DFT results

At the HSE06 hybrid DFT level, GaAl3P3Sb (space group Cm) (at 2 GPa) shows a calculated band gap of 1.08 eV.

At the DFT (PBEsol) level, the Sc-Ti-Ru-Al compound ScTi5Ru2Al4 (space group I4mm) shows a K0 of 134 GPa.

At the DD-r2SCANH+SOC level, barium yttrium copper selenide (BaYCuSe3) (space group Cmcm) (-3% biaxial strain in the (001) plane, other dimensions held) shows a calculated band gap of 1.85 eV.

According to N12-SX, ScYIr4 (space group F-43m) has a calculated band gap of 0.00 eV.

According to DFT (PBEsol), ZrMoN (space group Pmn21) (remark: without LO-TO splitting) has a highest-frequency Γ mode without LO–TO splitting of 576 1/cm.

According to r2SCAN meta-GGA, Cu2ZnSiS3Se (space group Cm) has an orientationally averaged effective hole mass (harmonic average) of 0.585 m_e.

According to PET-OMat-S (machine-learned potential), Pb4GeSe3Te2 (space group R3m) has a frequency of the lowest Γ-point optical mode (negative values denote imaginary frequencies) of -66.66 1/cm.

According to DFT-LDA, TaSn3S5Te3 (space group Pm) has a near-Fermi-level density of states (DOS, window half-width ≈ 0.4 eV) of 0.252 states/eV per atom.

According to r2SCAN+rVV10, Na2NiZnO4 (space group P2/m) (+2.4% uniaxial strain along [100]) has a near-Fermi-level density of states (DOS, window half-width ≈ 0.2 eV) of 0.236 states/eV per atom, a total energy per atom referenced to zero strain of 3.413 meV/atom and a uniaxial stress (+ tensile, − compressive) of 4.590 GPa.

At the rVV10 level, Sr2TeI2 (space group P-3m1) shows a frequency of the lowest Γ-point optical mode (negative values denote imaginary frequencies) of 45.29 1/cm.

According to HSE06 hybrid DFT, Ca4AlGa3O10 (space group Fmm2) has a density ρ of 4.245 g/cm3, a nearest-neighbor distance averaged over all atoms of 1.945 Å, a unit cell dimension a of 7.902 Å, a b-axis lattice constant of 14.37 Å, a c-axis lattice parameter of 7.667 Å and an average distance from Al to its 4 nearest neighbors of 1.780 Å.

At the HSE06 hybrid DFT level, nickel oxide (NiO) (space group R-3m) shows a calculated band gap of 4.52 eV. As measured, it has a band gap of 4.0 eV (powder, O K-edge x-ray emission and absorption).

According to r2SCAN meta-GGA, ordered Sc0.75Al0.25N (space group I4/mmm) (at 2.5 GPa) has an average volume per atom of 10.7 Å³/atom.

According to HISS, TaAsO (space group P21/c) (remark: doubtful) has a calculated band gap of 0.34 eV.

At the PET-OMat-S (machine-learned potential) level, InSc2N3 (space group I-4m2) (on the lattice of InGa2N3) (remark: without LO-TO splitting) shows a highest-frequency Γ mode without LO–TO splitting of 727 1/cm.

At the r2SCAN+D3(BJ)-ATM level, ordered Rb0.6K0.4I (space group Immm) shows a calculated smallest direct gap of 3.832 eV.

According to DFT (PBEsol), ordered Mg0.5Hg0.5Te0.75Se0.25 (space group Fmm2) has an orientationally averaged effective hole mass (harmonic average) of 0.157 m_e, a polycrystalline shear modulus in the Voigt-Reuss-Hill approximation of 13.07 GPa, an E_Hill of 35.43 GPa, a maximum zone-centre vibrational frequency of the computational cell of 270.6 1/cm, a MgHgTe2–MgHgSe2 mixing energy (P-4m2 endmembers as reference) of 4.875 meV/atom and a VRH Poisson's ratio of 0.355.

At the DFT (PBEsol) level, SrCu2SiS4 (space group I-42m) (+1.2% biaxial strain in the (001) plane) shows a frequency of the lowest Γ-point optical mode (negative values denote imaginary frequencies) of 54.03 1/cm.

According to rev-vdW-DF2, Ti3SSe3Te2 (space group P3m1) has a near-Fermi-level density of states (DOS, window half-width ≈ 0.2 eV) of 0.418 states/eV per atom.

According to DFT-LDA, strontium osmium ruthenium oxide (SrOsRuO6) (space group P312) has a ΔEf of -1.80 eV atom⁻¹.

At the HSE03 level, stannite-type Cu2ZnSnSe4 shows a calculated band gap of 0.45 eV. In the lab, Cu2ZnSnSe4 (tetragonal (kesterite or stannite), I-4) shows a band gap of 0.95 eV (300 K, spectroscopic ellipsometry).

At the r2SCAN meta-GGA level, ordered MgAl1.5Ga0.5O4 (space group Cm) shows a calculated band gap of 5.24 eV.

According to HSE06+D3(BJ), MgBiSbF8 (space group Cm) has a ΔEf of -2.74 eV atom⁻¹.

At the HSE06 hybrid DFT level, Ba3SnS4O (space group R3m) shows a frequency of the lowest Γ-point optical mode (negative values denote imaginary frequencies) of 48.83 1/cm.

At the DFT-LDA level, CoAl2 (space group P4/mmm) shows a ΔEf of -0.49 eV atom⁻¹.

At the SevenNet-0 (machine-learned potential) level, silver titanium sulfide (Ag2TiS3) (space group Cmc21) shows a frequency of the lowest Γ-point optical mode (negative values denote imaginary frequencies) of 15.76 1/cm.

At the r2SCAN+SOC level, Al7P4As3 (space group R3) shows a ΔEf of -0.70 eV atom⁻¹.

According to AM05, the Ti-Mo-Al compound TiMo4Al3 (space group I4/mmm) has a near-Fermi-level density of states (DOS, window half-width ≈ 0.2 eV) of 0.626 states/eV per atom.

At the MACE-MPA-0 (machine-learned potential) level, CdZnIn4O8 (space group R3m) shows a K0 of 131 GPa.

According to MACE-MPA-0 (machine-learned potential), La2ZnSi (space group Pmc21) has a frequency of the lowest Γ-point optical mode (negative values denote imaginary frequencies) of 56.63 1/cm.

At the HSE06 hybrid DFT level, the Ni-Cu-Sn compound NiCu2Sn4 (space group C2/m) (+2% uniaxial strain along [001], other dimensions held) shows a near-Fermi-level density of states (DOS, window half-width ≈ 0.2 eV) of 0.287 states/eV per atom.

At the DFT (PBEsol) level, cesium potassium selenide (CsKSe) (space group R-3m) shows a frequency of the lowest Γ-point optical mode (negative values denote imaginary frequencies) of 38.70 1/cm, a mean high-frequency relative permittivity of 3.558, a mean long-wavelength refractive index of 1.886 and a birefringence Δn (ne − no) of -0.019.